Calculated properties

* Cu4Zn2SiGeS8 [Pm]: HISS calculated band-gap energy 2.80 eV
* TaNbBi2 [Pmm2]: GGA-PBEsol VRH shear modulus G 50.33 GPa, Young's modulus E in the Hill approximation 133.1 GPa, isotropic Poisson ratio (VRH) 0.322, longitudinal sound speed in the polycrystalline material 3.863 km/s, polycrystalline shear wave velocity 1.980 km/s, elastic-constant Debye temperature TD 234.3 K
* TaNi2Si3 [P-4m2]: HISS (remark: without LO-TO splitting) ω_max(Γ) 387 1/cm
* Ga5AlN4As2 [P3m1], keeping the Ga5AlN4P2 lattice: HSE density of states within about 0.4 eV of the Fermi energy 0.069 states/eV per atom
* Zn2ZrN2 [P-3m1]: SG4 calculated band-gap energy 0.00 eV
* Mo2SeTe3 [Pm]: r2SCAN+D3(BJ) shortest Se–neighbor distance in the first coordination shell 2.500 Å, maximum first-shell Se–neighbour separation r_max 2.525 Å
* rock-salt gallium nitride: r²SCAN bulk modulus B0 240 GPa [observed: bulk modulus = 208 GPa (NaCl type, bulk material, high-pressure phase, high-pressure X-ray diffraction)]
* Ba2AsI [R-3m]: PET-OMAD-S (machine-learned potential) elastic constant C44 15.00 GPa, isotropic Poisson ratio (VRH) 0.275, longitudinal sound speed in the polycrystalline material 2.878 km/s, polycrystalline shear wave velocity 1.604 km/s, elastic-constant Debye temperature TD 154.9 K
* Rb2KInI3Br [Pm]: PET-OMat-S (machine-learned potential) bulk modulus B0 10 GPa
* Hf3Rh3Ni2B [P-62m]: MACE-MPA-0 (machine-learned potential) V/N 14.5 Å³/atom
* InGaN2 [R3m]: HSE calculated band-gap energy 1.18 eV [observed: In0.5Ga0.5N (alloy, wurtzite, P63mc): band gap = 1.75 eV (film, 295 K, optical absorption)]
* In3GaP3As [Pm]: GGA-PBEsol V/N 24.6 Å³/atom
* Cs2KRbPt2C4 [Cm]: PET-OMat-S (machine-learned potential) (remark: without LO-TO splitting) ω_max(Γ) 1803 1/cm
* MoFe2ScN [P4/mmm]: SevenNet-l3i5 (machine-learned potential) (remark: not the ground state) bulk modulus B0 174 GPa
* Sn5GeAs6 [Cm]: HSE06+D3(BJ) calculated band-gap energy 0.58 eV
* Al2InGaTe2SeS [Cm]: r2SCAN+D3(BJ) ρ 4.347 g cm⁻³, mean NN distance 2.481 Å, lattice parameter along the a axis 17.64 Å, lattice constant b 3.918 Å, lattice constant c 6.793 Å, β (conventional cell) 100.2 degrees
* La2AlInO6 [R-3]: DFT-LDA calculated Eg (direct) 4.184 eV
* In2Ga2SSe3 [R3m]: r2SCAN+D3(BJ) reciprocal of the direction-averaged inverse hole effective mass 0.291 m₀
* Bi3Sb2S [P-3m1]: SCAN density of states within about 0.2 eV of the Fermi energy 0.578 states/eV per atom
* In3GaAsPSb2 [Cm]: SG4 highest zone-center phonon frequency of the computed cell 330.4 1/cm
* zinc-blende SiGe [F-43m], +2.4% biaxial strain in the (110) plane: TPSSh calculated Eg (direct) 1.995 eV, strain energy Es 6.295 meV/atom, average in-plane stress (tensile positive) 4.530 GPa
* LiLa2CuO2Te2 [P-4m2]: MACE-MPA-0 (machine-learned potential) bulk modulus B0 65 GPa
* BaSr3Ge2Se8 [Pm]: GGA-PBEsol (remark: doubtful: the cell and its end members may not have kept one structure) formation energy referenced to the P21/m phases of Ba2GeSe4 and Sr2GeSe4 9.505 meV/atom
* CrIrTe [Cmcm]: DFT-LDA formation energy from the elements -0.17 eV per atom